rSCAN predicts that ZrSc3O in Pm-3m, No. 221 has a volume of 18 Å³/atom. DFT-PBEsol predicts that IrKS2 in P-3m1, No. 164 has a volume of 20 Å³/atom. DFT-PBEsol gives Sc2O2Se in P-3m1, No. 164 (remark: doubtful) a volume of 14 Å³/atom. DFT (LDA) gives chalcopyrite GaCuS2 a volume of 18 Å³/atom. As measured, GaCuS2 (I-42d) has a volume of 18.72 Å³/atom (diffraction).